DFT results

Cl6 Na2 Tl1 U1 (R3, #146) by r²SCAN+U => site-projected magnetic moment of U 2.72 μB
Y2Mn5B4 (Fmmm) by r2SCAN => site-projected magnetic moment of Y -0.14 μB, site-projected magnetic moment of B -0.18 μB
Hf1 Y5 (Cmmm, #65) by r2SCAN => site-projected magnetic moment of Hf 0.51 μB
Ca2 O6 Rh1 Y1 (P2_1/c, #14) by r2SCAN => site-projected magnetic moment of Rh 0.94 μB
Ba2 Cu1 F14 Ti2 (C2/c, #15) by r²SCAN+U => site-projected magnetic moment of Cu 0.78 μB
Rh2MnSi (Fm-3m) by r2SCAN => site-projected magnetic moment of Rh 0.56 μB, site-projected magnetic moment of Mn 3.82 μB
Mn2CoNi9 (P4/mmm) by r2SCAN => site-projected magnetic moment of Mn 3.57 μB, site-projected magnetic moment of Co 2.17 μB
Ni1 O12 Pu3 Rb2 (R-3m, #166) by r2SCAN => site-projected magnetic moment of Ni 1.51 μB
Ag1 F4 Pd1 (I4/mcm, #140) by r2SCAN => site-projected magnetic moment of Ag 0.12 μB, site-projected magnetic moment of Pd 0.51 μB, site-projected magnetic moment of F 0.05 μB
Fe1 Ga2 Ir4 Mg1 (P4/mmm, #123) by r2SCAN => site-projected magnetic moment of Fe 3.39 μB, site-projected magnetic moment of Ir 0.25 μB
Tl5V3Cl12 (P-62m) by r²SCAN+U+rVV10 => site-projected magnetic moment of V 2.28 μB
Mn1 S4 Ta1 (P2/m, #10) by r²SCAN+rVV10 => site-projected magnetic moment of Mn 3.53 μB, site-projected magnetic moment of Ta 0.15 μB
Ag1 Ba2 O6 Pt1 (I4/m, #87) by r2SCAN => site-projected magnetic moment of Ag 0.36 μB, site-projected magnetic moment of Pt 0.65 μB
Li1 Mo3 O12 Sr4 (Im-3m, #229) by r²SCAN+U => site-projected magnetic moment of Mo 0.50 μB
F6 K4 Ni1 (R-3c, #167) by r²SCAN+U => site-projected magnetic moment of Ni 1.75 μB, site-projected magnetic moment of F 0.03 μB
SrCr3(BO3)4 (R32) by r²SCAN+U => site-projected magnetic moment of Cr 2.22 μB
Eu6 Np1 O12 (R-3, #148) by r2SCAN => site-projected magnetic moment of Eu 5.95 μB, site-projected magnetic moment of Np 1.05 μB
Co1 La2 Ru3 (R-3m, #166) by r2SCAN => site-projected magnetic moment of La -0.04 μB, site-projected magnetic moment of Co 1.69 μB, site-projected magnetic moment of Ru -0.19 μB
B2 Cr1 Mn5 V2 (P4/mbm, #127) by r2SCAN => site-projected magnetic moment of V -1.50 μB, site-projected magnetic moment of Cr -1.99 μB, site-projected magnetic moment of B -0.14 μB
C14H16N6NiO4S2 (P-1, #2) by r²SCAN+rVV10 => site-projected magnetic moment of Ni 1.65 μB
Ge1 O1 Rh1 U1 (P4/nmm, #129) by r2SCAN => site-projected magnetic moment of U 2.04 μB, site-projected magnetic moment of Rh 0.05 μB, site-projected magnetic moment of O -0.06 μB
Hf3 Mn2 Zn1 (P4/mmm, #123) by r2SCAN => site-projected magnetic moment of Mn 3.04 μB, site-projected magnetic moment of Zn -0.03 μB
Mn1 O2 (R-3m, #166) by r²SCAN+U+rVV10 => site-projected magnetic moment of Mn 2.70 μB, site-projected magnetic moment of O -0.04 μB; vs experiment: Mn1 O2 (rutile, P42/mnm): ordered moment = 2.34 μB (for Mn, neutron scattering)
Ca2 Cr1 O7 P1 (Cm, #8) by r²SCAN+U => site-projected magnetic moment of Cr 0.77 μB
Cu1 N2 O6 (P-1, #2) by r²SCAN+U+rVV10 => site-projected magnetic moment of Cu 0.72 μB
Li4 Np3 Se8 V1 (R-3m, #166) by r2SCAN => site-projected magnetic moment of Np 3.55 μB, site-projected magnetic moment of V 2.50 μB
Al7 Co5 Sc6 (P6_3/mcm, #193) by r2SCAN => site-projected magnetic moment of Sc -0.08 μB
Ba1 Cr1 Cs1 O4 (P2_1/m, #11) by r²SCAN+U => site-projected magnetic moment of Cr 0.76 μB
MoRhPd4 (P2/m) by r2SCAN => site-projected magnetic moment of Rh 0.07 μB
Fe1 Rh1 Zr4 (I422, #97) by r2SCAN => site-projected magnetic moment of Zr -0.06 μB, site-projected magnetic moment of Fe 2.53 μB, site-projected magnetic moment of Rh 0.13 μB
Bi1 Cl6 Fr1 Mn1 (P312, #149) by r²SCAN+U+rVV10 => site-projected magnetic moment of Mn 4.50 μB
Ba1 Ni1 Sr4 (C2/c, #15) by r2SCAN => site-projected magnetic moment of Ni 0.17 μB